Calculated properties

* fluorite-type PtGa2: r2SCAN volume 17 Å³ per atom [observed: volume 17.21 Å³/atom (diffraction)]
* rock-salt scandium monosulfide, +2.4% strain along [001], no Poisson relaxation: PBEsol (remark: doubtful) resistivity at 300 K 39 μΩ cm [observed: unstrained ScS (Fm-3m): resistivity 20 μΩ cm (300 K)]